Calculated properties

| Crystal | Space group | System | Theory | Remark | Result | measured |
|---|---|---|---|---|---|---|
| pyrochlore Lu2Hf2O7 | Fd-3m | - | DFT (PBE) | doubtful | direction-averaged hole mass m<sub>h</sub> (harmonic mean) 0.778 m_e | - |
| face-centered cubic metallic silver | - | - | DFT (PBE) | - | D(E) averaged from about 0.2 eV below to about 0.2 eV above E<sub>F</sub> 0.270 states/eV per atom; Fermi velocity averaged over the Fermi surface 14.22 10⁵ m/s; G<sub>VRH</sub> 26.37 GPa; aggregate Young's modulus Y (VRH) 71.95 GPa; C11 103.2 GPa; C12 81.13 GPa | shear modulus 30 GPa (fcc), Young's modulus 82.7 GPa (293 K, isotropic aggregate), C11 119 GPa (single crystal), C12 91.5 GPa (single crystal, 293 K, ultrasonic) |
| MnN | I4/mmm | - | DFT (PBEsol) | - | cell length a 2.903 Å; c 4.048 Å; mass density 6.711 g/cm^3; mean nearest-neighbor separation 2.024 Å | a = 2.994, c = 4.175 Å (synchrotron powder X-ray diffraction) |
| PdNiGeSi | Pmn21 | +1% biaxial strain in the (100) plane | DFT (PBE) | - | V/N 15 Å³/atom | - |
| Sr<sub>2</sub>TiNbO<sub>6</sub> | #123 | -0.8% axial strain in the [001] direction | DFT (PBEsol) | - | V/N 12 Å³/atom | - |
| zinc-blende gallium monophosphide | #216 | - | DFT (PBEsol) | without LO-TO splitting | ω<sub>max</sub>(Γ) 357 cm⁻¹ | highest zone-centre phonon 367 cm⁻¹ (zinc blende, Raman spectroscopy) |
| ZrPtGe | #216 | - | AM05 | - | softest optical mode frequency at q = 0 (negative if unstable) 182.9 cm⁻¹ | - |
| CdMnSSe | #8 | - | HSEsol | - | calculated VBM–CBM gap 2.3 eV | - |
| SrPbZr2O6 | P4/mmm | - | PW91 | doubtful: it includes the strain energy of another functional's geometry | formation enthalpy -2.9 eV atom⁻¹ | - |
| NaBa<sub>2</sub>Ta<sub>3</sub>O<sub>10</sub> | #123 | - | DFT (PBE) | - | mass density 6.686 g/cm^3; mean nearest-neighbor separation 2.116 Å; cell length a 3.960 Å; c 15.84 Å; mean distance between the barium site and the 12 closest atoms 2.891 Å | - |
| ordered Al<sub>0.25</sub>Ga<sub>0.75</sub>P | #215 | - | PBE+D3(BJ) | - | V/N 21 Å³/atom | - |
| LaRh<sub>3</sub>Si<sub>2</sub> | #191 | - | vdW-DF | doubtful | D(E) averaged from about 0.2 eV below to about 0.2 eV above E<sub>F</sub> 0.270 states/eV per atom | - |
| AuInSn | #8 | - | WC | - | calculated VBM–CBM gap 0.0 eV | - |
| SnGeO<sub>3</sub> | #15 | - | MACE-MPA-0 (machine-learned potential) | - | softest optical mode frequency at q = 0 (negative if unstable) 42.76 cm⁻¹ | - |
| ReSSe | #186 | - | DFT-LDA | - | D(E) averaged from about 0.2 eV below to about 0.2 eV above E<sub>F</sub> 0.689 states/eV per atom | - |
| CaAl<sub>2</sub>S<sub>4</sub> (calcium thioaluminate) | #227 | - | r2SCAN meta-GGA | - | V/N 21 Å³/atom | - |
| In2Ga2S3Se | Pm | - | DFT (PBEsol) | doubtful: it includes the strain energy of another functional's geometry | formation enthalpy -0.5 eV atom⁻¹ | - |
| delafossite silver aluminium oxide | #166 | -2.4% axial strain in the [0001] direction | PET-OMat-S (machine-learned potential) | - | softest optical mode frequency at q = 0 (negative if unstable) 101.0 cm⁻¹ | - |
| BaPb<sub>2</sub>Zr<sub>3</sub>O<sub>9</sub> | #38 | +1% axial strain in the [100] direction | DFT (PBEsol) | - | calculated VBM–CBM gap 3.1 eV | - |
| cubic PbTiO3 | Pm-3m | - | mBJ | - | direction-averaged hole mass m<sub>h</sub> (harmonic mean) 0.516 m_e | - |
| Ti<sub>2</sub>V<sub>2</sub>CN | #12 | (001) biaxial strain, ε = +1% | r2SCAN meta-GGA | - | cell length a 9.183 Å; lattice parameter b 6.913 Å; c 5.992 Å; mass density 5.213 g/cm^3; mean nearest-neighbor separation 2.029 Å; shortest N nearest-neighbour distance 2.002 Å | - |
| GaAlP2 | R3m | +2.4% biaxial strain in the (0001) plane | DFT (PBEsol) | - | softest optical mode frequency at q = 0 (negative if unstable) 90.28 cm⁻¹ | - |
| Sn (elemental tin) | #148 | - | DFT (PBE) | - | V/N 32 Å³/atom | Sn (I41/amd): volume 27.05 Å³/atom (diffraction) |
| Cu2O | Pn-3m | - | DFT-LDA | - | direction-averaged hole mass m<sub>h</sub> (harmonic mean) 0.351 m_e | hole mass 0.7 m_e (cuprite, single crystal, 1.2 K, magneto-absorption up to 32 T with exciton level fit) |
| TiSi<sub>2</sub>O<sub>6</sub> | #21 | P2 ordered phase, 33% dissimilar pairs | SCAN | doubtful: it includes the strain energy of another functional's geometry | E<sub>rel</sub> (reference: C222 ordering, 67% unlike pairs) 13.05 meV per atom | - |
| SnGe3Si2N8 | Pm | +1.5% biaxial strain in the (001) plane | SCAN | - | calculated VBM–CBM gap 2.8 eV | - |
| LaBiFe<sub>2</sub>O<sub>6</sub> | #155 | (0001) biaxial strain, ε = -2.4% | DFT (PBEsol) | - | magnetization M 0.6 μB/atom | - |
| ordered GaTe<sub>0.75</sub>Se<sub>0.25</sub> | #156 | - | r²SCAN+D3(BJ) | - | calculated minimum vertical band gap 0.598 eV | - |
| SrHF (strontium hydride fluoride) | #216 | - | DFT-LDA | without LO-TO splitting | ω<sub>max</sub>(Γ) 871 cm⁻¹ | - |
| SrPt<sub>3</sub>O<sub>6</sub> | #65 | - | vdW-DF | - | formation enthalpy -1.2 eV atom⁻¹ | - |
| ScBaPI2 | P-6m2 | at 6 GPa | rVV10 | doubtful | average electron effective mass 0.97 m_e | - |
| SrPbP | P-6m2 | at 6 GPa | DFT (PBE) | - | D(E) averaged from about 0.2 eV below to about 0.2 eV above E<sub>F</sub> 0.382 states/eV per atom; Fermi velocity averaged over the Fermi surface 6.250 10⁵ m/s | - |